Calculated properties

triclinic AlOPTe3 [P1] by r2SCAN meta-GGA => density 4.189 g/cm3, mean distance to the closest neighbouring atom 2.066 Å, unit-cell edge length a 5.856 Å, b lattice parameter 6.304 Å, c-axis lattice parameter 6.312 Å, average distance between Te and its 2 nearest neighbours 2.563 Å
rhombohedral Sb2SnTe4 [R-3m] by rVV10 => average volume per atom 34 Å³ per atom; vs expt.: volume = 31.94 Å³/atom (diffraction)
rhombohedral CaCu2Pd [R3m] by SOGGA => formation energy per atom -0.2 eV atom⁻¹
cubic AuBa2Bi [Fm-3m] by GAM => average volume per atom 40 Å³ per atom